First-principles data

LDA gives SnAlTi$_{2}$ (space group I$\bar{4}$m2, No. 119) a calculated electronic band gap of 0.00 eV.
HSE06 gives α-SnS (space group Pnma, No. 62) (-1.2% biaxial strain in the (010) plane) a calculated electronic band gap of 1.35 eV. Measurements on unstrained SnS (alpha-SnS, orthorhombic Pnma) find a band gap of 1.05 eV.
HSE12+SOC predicts that TaSi$_{2}$C$_{3}$ (space group P6$_{3}$mc, No. 186) has a calculated electronic band gap of 0.00 eV.
GGA-PBEsol predicts that ordered Si$_{0.5}$Ge$_{0.5}$ (space group Cm, No. 8) (at 3 GPa) has a calculated electronic band gap of 0.34 eV. In experiments on Si0.5Ge0.5 (alloy, amorphous), the optical gap is 1.45 eV (film, hydrogenated a-Si,Ge:H, about 50 at.% Ge, glow discharge, Tauc plot).